First-principles data

Calculations on the barium yttrium oxide Ba5YO6 (space group C2/m) with v2-sregTM yield an average DOS within approximately ±0.4 eV of the Fermi level of 0.182 states/eV per atom.

With vdW-DF-cx, we obtain for Al5B2N5P2 (space group R3m) an average DOS within approximately ±0.4 eV of the Fermi level of 0.252 states/eV per atom.

With TM, we obtain for Bi2K6SC4O16 (space group Fd-3) an average DOS within approximately ±0.4 eV of the Fermi level of 0.200 states/eV per atom.

Calculations on the yttrium lutetium chromium oxide YLuCr2O8 (space group I-4m2) (ferromagnetic) with optB86b-vdW yield an average DOS within approximately ±0.4 eV of the Fermi level of 0.416 states/eV per atom, a spin polarization near E_F of 93.41 % and a maximum spin magnetic moment on a single atom of 0.913 Bohr magnetons.

Calculations on Al2B5N4As3 (space group R3m) with SOGGA yield an average DOS within approximately ±0.4 eV of the Fermi level of 0.125 states/eV per atom.

With PBEsol, we obtain for the U-Ni-Al compound U2Ni3Al (space group P6_3/mmc) (+1.6% [11-20] uniaxial strain) an average DOS within approximately ±0.4 eV of the Fermi level of 1.786 states/eV per atom, a spin polarization near E_F of 19.06 %, a maximum spin magnetic moment on a single atom of 0.878 Bohr magnetons, a strain energy of 1.618 meV per atom and a longitudinal stress in uniaxial tension (+) or compression (−) of 2.062 GPa.

With r2SCAN, we obtain for the potassium iron oxide KFeO3 (space group Pm-3m) (magnetic configuration: parallel) an average DOS within approximately ±0.4 eV of the Fermi level of 0.358 states/eV per atom, a spin polarization near E_F of -53.84 % and a maximum spin magnetic moment on a single atom of 2.853 Bohr magnetons.

Calculations on the silver chromium fluoride AgCrF5 (space group Immm) (spin-restricted) with OFR2 (remark: doubtful: the average over energy may be far from the value at the Fermi level itself, and can even change the other way) yield an average DOS within approximately ±0.4 eV of the Fermi level of 1.048 states/eV per atom.

Calculations on the tungsten vanadium tin sulfide W2VSnS8 (space group Imm2) (biaxially strained by -2.25% in the (010) plane) with LDA yield an average DOS within approximately ±0.4 eV of the Fermi level of 0.319 states/eV per atom, a spin polarization near E_F of 11.70 % and a maximum spin magnetic moment on a single atom of 0.797 Bohr magnetons.

With r2SCAN+D3(BJ), we obtain for NbSe2 (space group P63/mmc) (+1.5% uniaxial strain along [1-100]) an average DOS within approximately ±0.4 eV of the Fermi level of 0.605 states/eV per atom, a strain energy of 1.753 meV per atom and a longitudinal stress in uniaxial tension (+) or compression (−) of 1.887 GPa.

With PBEsol, we obtain for RuCo3Ni (space group Imm2) an average DOS within approximately ±0.4 eV of the Fermi level of 1.344 states/eV per atom and a maximum spin magnetic moment on a single atom of 1.620 Bohr magnetons.

Calculations on the scandium bismuth ruthenium oxide ScBi3Ru2O9 (space group C2/m) (at p = 20 GPa) with r2SCAN+rVV10 yield an average DOS within approximately ±0.4 eV of the Fermi level of 0.265 states/eV per atom, a spin polarization near E_F of -68.74 % and a maximum spin magnetic moment on a single atom of 0.713 Bohr magnetons.

Calculations on the silver germanide Ag3Ge (space group Pm-3m) with SOGGA11 yield an average DOS within approximately ±0.4 eV of the Fermi level of 0.321 states/eV per atom.

With HSE06, we obtain for the Ni-Ti compound NiTi (space group P-3) (+1% [0001] uniaxial strain) (remark: doubtful: the cell may not be fully relaxed) an average DOS within approximately ±0.4 eV of the Fermi level of 0.683 states/eV per atom, a strain energy of 0.583 meV per atom and a longitudinal stress in uniaxial tension (+) or compression (−) of 0.977 GPa.

With v2-sregTM, we obtain for Fe2PtNi9 (space group P4/mmm) an average DOS within approximately ±0.4 eV of the Fermi level of 0.926 states/eV per atom, a spin polarization near E_F of -56.86 % and a maximum spin magnetic moment on a single atom of 2.910 Bohr magnetons.

Calculations on the cerium telluride Ce3Te4 (space group I-43d) with LDA yield an average DOS within approximately ±0.4 eV of the Fermi level of 3.592 states/eV per atom, a spin polarization near E_F of 74.48 % and a maximum spin magnetic moment on a single atom of 1.042 Bohr magnetons. As measured, it has an ordered moment of 0.66 μB (for Ce, at 1.5 K, by neutron diffraction, on a powder).

With PBEsol, we obtain for RbK2Yb3S6 (space group C2/m) (remark: doubtful: a missing or small moment may come from starting with too little spin, or none) an average DOS within approximately ±0.4 eV of the Fermi level of 3.142 states/eV per atom.

Calculations on the Fe-Ir-Pd-Ni compound Fe3Ir2PdNi6 (space group Pmm2) with HSE06 yield an average DOS within approximately ±0.4 eV of the Fermi level of 0.295 states/eV per atom, a spin polarization near E_F of -9.02 % and a maximum spin magnetic moment on a single atom of 3.597 Bohr magnetons.

Calculations on pyrochlore Ru2Y2O7 with optPBE-vdW yield an average DOS within approximately ±0.4 eV of the Fermi level of 0.657 states/eV per atom, a spin polarization near E_F of -31.67 % and a maximum spin magnetic moment on a single atom of 1.050 Bohr magnetons. In the lab, it shows an ordered moment of 1.36 μB (for Ru, roughly, by neutron scattering).

With BLYP, we obtain for Pd5Al (space group Pmmn) an average DOS within approximately ±0.4 eV of the Fermi level of 0.808 states/eV per atom.

With PBEsol, we obtain for ordered Hf0.5Ti0.5Cr2 (space group Pmma) (-1.5% [100] uniaxial strain) an average DOS within approximately ±0.4 eV of the Fermi level of 0.698 states/eV per atom, a strain energy of 1.921 meV per atom and a longitudinal stress in uniaxial tension (+) or compression (−) of -2.953 GPa.

With MS-PBEl, we obtain for the hafnium chromium niobium carbide HfCrNb2C4 (space group C2/m) (antiferromagnetic order between adjacent (110) planes) an average DOS within approximately ±0.4 eV of the Fermi level of 0.310 states/eV per atom and a maximum spin magnetic moment on a single atom of 2.220 Bohr magnetons.

With r2SCAN, we obtain for FeZrF6 (space group Fm-3m) an average DOS within approximately ±0.4 eV of the Fermi level of 0.504 states/eV per atom, a spin polarization near E_F of -100 % and a maximum spin magnetic moment on a single atom of 3.774 Bohr magnetons.

Calculations on C2Si5 (space group R3m) with r2SCAN yield an average DOS within approximately ±0.4 eV of the Fermi level of 0.246 states/eV per atom.